Compound  Space group  Case  Method  Remark  Highest phonon wavenumber at q = 0 (without LO–TO splitting) [cm-1]  measured
layered perovskite strontium orthotitanate  -  ε = +4.5% along [110], all other strain components zero  DFT-PBEsol  without LO-TO splitting  552  unstrained Sr2TiO4 (I4/mmm): highest zone-centre phonon = 578 cm⁻¹ (powder, Raman)
Zr4O2SbS  P-6m2  -  DFT-PBEsol  without LO-TO splitting  414  -
Al2CuInO4  P-6m2, #187  -  DFT-r2SCAN  without LO-TO splitting  813  -
KBe2BO3Cl2  R32  -  SevenNet-l3i5 (machine-learned potential)  without LO-TO splitting  1242  -
ordered Cs0.25K0.25Na0.5ZnP  I4mm, #107  -  PET-OMAD-S (machine-learned potential)  without LO-TO splitting  288  -
Y2Al3  Cmcm  -  DFT-PBEsol  without LO-TO splitting  368  -
Au3NiW  C2/c, #15  -  EAM (force field)  without LO-TO splitting  157  -
P2ScTa  P4/mmm, #123  -  DFT-PBEsol  without LO-TO splitting  407  -
AgAl3Hg4  P4/mmm, #123  -  DFT-PBEsol  without LO-TO splitting  193  -
magnesium boron nitride  P4/mmm, #123  -  vdW-DF2  without LO-TO splitting  1686  -
Br2NaO4Sb3  Amm2, #38  -  DFT-PBEsol  without LO-TO splitting  546  -
HfIn5Ru  P4/mmm, #123  -  DFT-HSE06  without LO-TO splitting  218  -